We ran PBE+D3(BJ) on TaW2MoSe8 (tantalum tungsten molybdenum selenide) (P-6m2, hexagonal) and found that its formation energy is -0.65 eV/atom.
We ran PBE+U on NaMgVO4 (sodium magnesium vanadium oxide) (Cmcm, orthorhombic) and found that its net magnetic moment is 0.00 μB/atom.
Measurements on ZnO (P63mc) find a volume of 11.90 Å³/atom (293 K, diffraction). When wurtzite ZnO is calculated with PBE+D3(BJ), the volume is 12.2 Å³/atom.
Experimentally, unstrained SiO2 (C2221) has a volume of 15.08 Å³/atom (diffraction). We ran non-SCC DFTB (tight binding) on orthorhombic tridymite (SiO2) (C2221) (+3% uniaxial strain along [010]) and found that its volume is 14.0 Å³/atom.
When Ba2LaSbO6 (R-3) is calculated with r2SCAN, the formation energy is -2.86 eV/atom.
We ran SCAN on WTaSi2C4 (P3m1, trigonal) and found that its calculated band gap is 0.00 eV.
We ran LDA on ordered Cd0.5Hg0.5S0.5Se0.5 (R3m, rhombohedral) and found that its elastic constant C44 is 13.80 GPa.
When Ag4Bi3Sb (silver bismuth antimonide) (P-6m2, hexagonal) is calculated with MACE-MPA-0 (machine-learned potential), the bulk modulus is 52 GPa.
In experiments on Si0.5Ge0.5 (diamond-type random alloy, Fd-3m), the highest zone-centre phonon is 490 cm⁻¹ (film, 300 K, Raman scattering). When zinc-blende Si0.5Ge0.5 (biaxially strained by +0.75% in the (001) plane) is calculated with Tersoff (force field) (remark: without LO-TO splitting), the highest zone-center phonon frequency is 445 cm-1.
We ran r2SCAN on LiSbOSe (R3m, rhombohedral) and found that its hole mass (harmonic mean over directions) is 0.604 m_e.
When GaIn2Te2Se (Immm, orthorhombic) (-3% [010] uniaxial strain) is calculated with PET-MAD-S 1.6 (machine-learned potential), the energy relative to the unstrained cell is 6.635 meV/atom and the uniaxial stress, positive in tension is -2.726 GPa.
When a nanosheet of ordered W0.5Mo0.5Se2 is calculated with GFN1-xTB (tight binding), the lowest optical phonon at the zone centre (negative if imaginary) is 88.27 cm⁻¹.
We ran PBEsol on TiVN2 (titanium vanadium nitride) (Pmm2, orthorhombic) (biaxially strained by +1% in the (010) plane) and found that its volume is 9.1 Å³/atom.
In the lab, unstrained CrO2 (P42/mnm) shows a saturation moment per atom of 0.667 μB (0 K). We ran PBEsol+U on rutile CrO2 (P42/mnm) (+1% uniaxial strain along [001]) and found that its net magnetic moment is 0.67 μB/atom.
When Cr2BaP2O10 (Fddd, orthorhombic) is calculated with PBE+U, the volume is 12.1 Å³/atom.
When ordered In0.5Ga0.5N (P3m1, trigonal) (+1% [0001] uniaxial strain) is calculated with revPBE (remark: doubtful: the gap is so narrow that the bands may be inverted), the hole mass (harmonic mean over directions) is 0.155 m_e.